Calculated properties

At the HSE06 level, SiTeS in C2/m, #12 shows a calculated minimum direct band gap of 2.32 eV and a calculated band gap with SOC of 1.89 eV. At the HSE06 level, HfZr3O8 in I-42m, #121 shows a calculated minimum direct band gap of 5.89 eV, a density of 7.21 g cm⁻³ and a decomposition energy (negative if stable) of 37 meV atom⁻¹. At the HSE06 level, Li3PaS4 in P2/c, #13 shows a calculated minimum direct band gap of 2.80 eV. At the HSE06 level, LiGe2N3 in Cmc21, #36 shows a calculated minimum direct band gap of 4.38 eV and a calculated band gap with SOC of 4.37 eV. As measured, it has a band gap of 4.16 eV. According to HSEsol, chalcopyrite AgAlTe2 has a calculated minimum direct band gap of 2.09 eV, a density of 5.43 g cm⁻³ and a decomposition energy (negative if stable) of -61 meV atom⁻¹. In the lab, it shows a band gap of 2.27 eV (chalcopyrite, direct). At the HSE06 level, BaY2Si2O7F2 in P-1, #2 shows a calculated minimum direct band gap of 6.93 eV and a calculated band gap with SOC of 6.93 eV. At the HSE06 level, Mg3SeS2 in P-3m1, #164 shows a calculated minimum direct band gap of 3.90 eV and a calculated band gap with SOC of 2.81 eV. At the HSE06 level, CdZn3O4 in P3m1 shows a calculated minimum direct band gap of 1.75 eV, a density of 5.97 g cm⁻³ and a decomposition energy (negative if stable) of 42 meV atom⁻¹. Experiment gives CdZn3O4 (alloy, P63mc) a band gap of 2.46 eV (film, near-band-edge luminescence). At the HSE06 level, KNdW2O8 in C2/m, #12 (remark: 4f levels left out) shows a calculated minimum direct band gap of 5.18 eV. According to HSE06, TlNbOI4 in C2, #5 has a calculated minimum direct band gap of 1.26 eV and a calculated band gap with SOC of 0.78 eV. At the HSE06 level, CdSb2O4 in P42/mbc shows a calculated minimum direct band gap of 3.74 eV. At the HSE06 level, Li2HfWO6 in R3, #146 shows a calculated minimum direct band gap of 4.75 eV. At the HSE06 level, Ga2SiTe in I-42d, #122 shows a calculated minimum direct band gap of 1.54 eV and a calculated band gap with SOC of 1.26 eV. According to HSE06, Ga2ZrI6 in R-3, #148 has a calculated minimum direct band gap of 1.75 eV. At the r2SCAN level, TlIn3S5 in C2/m, #12 shows a calculated minimum direct band gap of 2.19 eV. At the HSE06 level, In2TeSe2 in Cc shows a calculated minimum direct band gap of 0.92 eV. At the HSE06 level, C4N4Te in P212121, #19 shows a calculated minimum direct band gap of 2.25 eV. At the HSE06 level, InNbF6 in Fm-3m, #225 shows a calculated minimum direct band gap of 4.41 eV, a density of 2.52 g cm⁻³ and a decomposition energy (negative if stable) of -69 meV atom⁻¹. According to HSE06, Rb2InGe4As7 in Cm, #8 has a calculated minimum direct band gap of 0.89 eV and a calculated band gap with SOC of 0.84 eV. At the HSE06 level, Ba2Cu3VS6 in C2/c, #15 shows a calculated minimum direct band gap of 1.65 eV and a calculated band gap with SOC of 1.55 eV. At the r2SCAN level, CuZn3InS5 in P1, #1 shows a calculated minimum direct band gap of 1.31 eV. According to HSE06, Tl2HgSiTe4 in I-42m, #121 has a calculated minimum direct band gap of 1.03 eV and a calculated band gap with SOC of 0.77 eV. At the HSE06 level, Sn2Te5 in C2/m, #12 shows a calculated minimum direct band gap of 0.95 eV and a calculated band gap with SOC of 0.68 eV. At the HSE06 level, K2Mg2ZnO4 in C2/c, #15 shows a calculated minimum direct band gap of 4.10 eV. According to HSE06, BiSc3S6 in P21/m, #11 has a calculated minimum direct band gap of 2.45 eV and a calculated band gap with SOC of 2.00 eV. At the HSE06 level, rhombohedral LaWN3 shows a calculated minimum direct band gap of 2.31 eV, a density of 9.44 g cm⁻³ and a decomposition energy (negative if stable) of -56 meV atom⁻¹. Experimentally, it has a smallest direct gap of 2.2 eV (powder). At the HSE06 level, In2Si2O7 in C2/m shows a calculated minimum direct band gap of 4.82 eV, a calculated band gap with SOC of 4.75 eV, a density of 5.01 g cm⁻³ and a decomposition energy (negative if stable) of -12 meV atom⁻¹. In the lab, it shows a density of 5112 kg/m³. According to r2SCAN, CsSnS3 in P-1, #2 has a calculated minimum direct band gap of 2.20 eV. As measured, it has a band gap of 2.44 eV (triclinic). According to HSE06, Ba4Nb6O19 in I23 has a calculated minimum direct band gap of 2.54 eV and a calculated band gap with SOC of 2.52 eV. At the HSE06 level, CaLaMgTaO6 in Pc, #7 shows a calculated minimum direct band gap of 5.89 eV. At the HSE06 level, Sr2HoSbO6 in Fm-3m, #225 (remark: 4f levels left out) shows a calculated minimum direct band gap of 5.46 eV. At the HSE06 level, FeTi2O5 in Cmcm, #63 shows a calculated minimum direct band gap of 2.07 eV, a density of 4.19 g cm⁻³ and a decomposition energy (negative if stable) of -11 meV atom⁻¹.